Calculated properties

[PBEsol] CrFe2Pt (I-4m2) (remark: doubtful): V/N = 12.2 Å³/atom
[r²SCAN] SrCaPdNiAs4 (P1, #1), +1% uniaxial strain along [100], other dimensions held: average DOS within approximately ±0.4 eV of the Fermi level = 0.371 states/eV per atom, E(ε) − E(0) = 0.558 meV per atom, uniaxial stress (+ tensile, − compressive) = 0.996 GPa
[HISS] CoRu5Sn6 (C2/m, #12): V/N = 19.2 Å³/atom
[PBEsol] Ga4Al3N3Sb4 (R3m, #160): formation energy per atom = 0.06 eV atom⁻¹
[PBEsol] UPd2Al3 (P6/mmm, #191) (remark: not the ground state): density = 8.625 g/cc, mean nearest-neighbour (NN) spacing = 2.674 angstrom, length of lattice vector a = 5.315 angstrom, unit cell dimension c = 4.185 angstrom, ⟨d⟩ from the Pd site to its 6 NNs = 2.595 angstrom; vs observed: a = 5.365, c = 4.184 Å
[HISS] Hf3Zr2VN6 (P3m1, #156), +2% biaxial strain in the (0001) plane: average DOS within approximately ±0.4 eV of the Fermi level = 0.256 states/eV per atom, E(ε) − E(0) = 17.72 meV per atom, average in-plane stress (tensile positive) = 12.08 GPa
[r²SCAN] TaCrPt6 (P-6m2, #187): bulk elastic modulus = 259 GPa
[N12] Ti3SnN (Cmcm, #63): formation energy per atom = -1.05 eV atom⁻¹